Simulation summary

[GGA-PBE] Ni2CoRu in F-43m, on the lattice of FeCoNi2: mean distance to the nearest neighbour = 2.446 Å, mean distance from the Ru site to its 8 nearest neighbours = 2.446 Å
[PET-OMat-S (machine-learned potential)] NiMnFe in I4mm (remark: not the ground state): formation energy = 0.0 eV per atom
[SevenNet-0+D3(BJ) (machine-learned potential)] AlInO3 in R32, R32 order with 12% unlike pairs: energy relative to the R32 order with 75% unlike pairs = 3.896 meV/atom
[r2SCAN meta-GGA] NbO2, two-dimensional crystal, +0.8% uniaxial strain along a shortest lattice vector (remark: doubtful: the cells may differ in a second way, such as a distortion that only some of them made, so their differences needn't come from the stated change): density of states within about 0.2 eV of the Fermi level = 0.619 states/eV per atom, energy relative to the unstrained cell = -1.371 meV/atom, uniaxial stress, positive in tension = 0.634 N/m
[rSCAN] Au3Bi2 in P-3m1: density of states within about 0.2 eV of the Fermi level = 0.459 states/eV per atom
[DFT-LDA] In5GaP6 in P-4m2: electron effective mass = 0.04 electron masses
[MACE-MPA-0 (machine-learned potential)] Sr2TiMnO6 in P4/mmm: lowest optical phonon at the zone centre (negative if imaginary) = 10.41 cm⁻¹
[GGA-PBEsol] CdPbSe2 in P3m1: volume = 33 Å³ per atom
[r2SCAN meta-GGA] Hg3Cd2ZnS3Te3 in Cm, +1% biaxial strain in the (001) plane: energy relative to the unstrained cell = 1.529 meV/atom, mean in-plane stress, positive in tension = 0.828 GPa
[optB88-vdW] Co3La2 in Cmce, +2.4% uniaxial strain along [001]: density of states within about 0.2 eV of the Fermi level = 0.895 states/eV per atom, spin polarisation near the Fermi level = -28.62 %, largest spin moment on one atom = 0.735 μB; vs lab value: unstrained Co3La2 (Cmce): ordered moment 0.35 μB (powder, for Co, neutron diffraction)
[SCC-DFTB (tight binding)] 4H-Ag in P63/mmc: volume = 19 Å³ per atom; vs lab value: volume 18.04 Å³/atom (diffraction)
[r2SCAN meta-GGA] cubic perovskite FeSrO3, spins ferromagnetic (remark: doubtful: it includes the strain energy of another functional's geometry): formation energy = -2.2 eV per atom
[PBE0@PBE] AsTaO4 in Pmn21, on the lattice of SbTaO4: theoretical band gap = 4.2 eV
[SevenNet-l3i5 (machine-learned potential)] SnZnO3 in R32: shear modulus (Hill average) = 48.63 GPa, Young's modulus (Hill average) = 131.8 GPa, elastic constant C11 = 241.9 GPa, elastic constant C12 = 136.7 GPa, elastic constant C13 = 95.28 GPa, elastic constant C33 = 227.8 GPa
[PBE+D3(BJ)] BAs, two-dimensional crystal: ionization energy = 5.0 eV
[SevenNet-l3i5 (machine-learned potential)] AlSc2Sb3 in P-6m2 (remark: without LO-TO splitting): highest zone-center phonon = 214 cm⁻¹